Simulation summary

- Cs2KVF6 in Fm-3m: DFT (PBE) enthalpy of formation -2.90 eV atom⁻¹
- orthorhombic K<sub>3</sub>Ni<sub>2</sub>F<sub>8</sub> in Amm2, no. 38: r2SCAN+U enthalpy of formation -2.59 eV atom⁻¹
- tetragonal Mn<sub>6</sub>Ru<sub>2</sub>Zn in I4/mmm, no. 139: r2SCAN meta-GGA enthalpy of formation -0.14 eV atom⁻¹
- rhombohedral AlSbO<sub>3</sub> in R-3, no. 148: rev-vdW-DF2 enthalpy of formation -2.31 eV atom⁻¹
- CoMn2O4 in P2/m: r2SCAN+rVV10 enthalpy of formation -1.78 eV atom⁻¹
- trigonal Li<sub>3</sub>LaAs<sub>2</sub> in P-3m1, no. 164: DFT (PBE) enthalpy of formation -1.03 eV atom⁻¹
- YbBi2 in Cmcm: r2SCAN meta-GGA enthalpy of formation -0.62 eV atom⁻¹
- CsLaIrO6 in F-43m: DFT (PBE) enthalpy of formation -1.45 eV atom⁻¹
- Ag3AsS3 in R3c: r2SCAN meta-GGA enthalpy of formation -0.17 eV atom⁻¹ [experiment: formation enthalpy = -111 kJ/mol, or -0.165 eV per atom (by high-temperature calorimetry)]
- rhombohedral NiMoF<sub>6</sub> in R-3, no. 148: r2SCAN+U enthalpy of formation -2.58 eV atom⁻¹
- RaZrSe3 in Pm-3m: r2SCAN+rVV10 enthalpy of formation -1.88 eV atom⁻¹
- trigonal Ni<sub>2</sub>O<sub>3</sub>(ClO<sub>4</sub>) in P-3, no. 147: r2SCAN meta-GGA enthalpy of formation -0.47 eV atom⁻¹
- triclinic ordered Na<sub>0.5</sub>Li<sub>0.5</sub>MoS<sub>2</sub> in P-1, no. 2: r2SCAN meta-GGA enthalpy of formation -1.08 eV atom⁻¹
- monoclinic MgCrO<sub>2</sub> in P2/c, no. 13: r2SCAN+U enthalpy of formation -2.40 eV atom⁻¹
- La2SCl2 in R-3m: r2SCAN+rVV10 enthalpy of formation -2.52 eV atom⁻¹
- orthorhombic YMnGa in Imma, no. 74: r2SCAN meta-GGA enthalpy of formation -0.45 eV atom⁻¹
- orthorhombic Ca<sub>2</sub>PdH<sub>4</sub> in Imm2, no. 44: r2SCAN meta-GGA enthalpy of formation -0.57 eV atom⁻¹
- tetragonal La<sub>3</sub>ReN<sub>5</sub> in I4/mcm, no. 140: r2SCAN meta-GGA enthalpy of formation -1.28 eV atom⁻¹
- trigonal Ti<sub>2</sub>Ta<sub>3</sub>C<sub>3</sub>Br in P-3m1, no. 164: r2SCAN+rVV10 enthalpy of formation -0.93 eV atom⁻¹
- monoclinic Al<sub>2</sub>Ti<sub>2</sub>O<sub>7</sub> in Cm, no. 8: r2SCAN meta-GGA enthalpy of formation -3.27 eV atom⁻¹
- rhombohedral ZrAs<sub>2</sub>O<sub>6</sub> in R-3, no. 148: r2SCAN meta-GGA enthalpy of formation -2.02 eV atom⁻¹
- orthorhombic Fe<sub>3</sub>Al<sub>2</sub>Si<sub>4</sub> in Cmcm, no. 63: r2SCAN meta-GGA enthalpy of formation -0.25 eV atom⁻¹
- monoclinic Li<sub>2</sub>NiFe<sub>3</sub>F<sub>12</sub> in P2, no. 3: r2SCAN+U enthalpy of formation -2.67 eV atom⁻¹
- tetragonal Cu<sub>3</sub>PdNbS<sub>4</sub> in P-42m, no. 111: DFT (PBE) enthalpy of formation -0.45 eV atom⁻¹